DFT results

When Pb3Zr2O7 (I4/mmm) (12 GPa) is calculated with r2SCAN, the change in cell volume is -6.771 %.
We ran r2SCAN on ordered Sn0.5Ge0.5Pb3 (P-42m) (6 GPa) and found that its theoretical energy gap is 0.00 eV.
We ran r2SCAN on a 2D sheet of Hf2SnS3Se3 and found that its conduction band minimum below the vacuum level is 5.47 eV.
When lithium hexafluoroplatinate(IV) (Li2PtF6) (P42/mnm) is calculated with PET-OMAD-S (machine-learned potential), the atomic volume is 11.0 A^3/atom. When it is measured, the volume is 10.93 Å³/atom (150 K, diffraction).
When ordered Ge0.5Si0.5O2 (P-3m1) is calculated with PBEsol, the atomic volume is 18.9 A^3/atom.
When α-tungsten carbide (shear strain of +2.4% between the [1-100] and [11-20] directions) is calculated with rev-vdW-DF2, the minimum optical phonon frequency ω_min at the Γ point (imaginary modes negative) is 586.0 1/cm.
When Cd3S2Se (P3m1) (+2% strain applied along the [0001] axis) is calculated with PBEsol, the lattice parameter a is 4.157 Å, the unit-cell parameter c is 20.93 Å, the crystal density is 5.094 g/cm3, the average nearest-neighbor distance is 2.559 Å, the d_min(Se–first shell) is 2.613 Å and the longest Se–neighbour distance in the first coordination sphere is 2.650 Å.
When a 2D sheet of ordered MoS0.5Se1.5 (biaxially strained in plane by -1.6%) is calculated with PBEsol, the hole eff. mass (directional harmonic avg.) is 0.700 m0, the E_strained − E_unstrained is 8.027 meV per atom and the mean in-plane 2D stress (positive = tensile) is -2.577 N/m.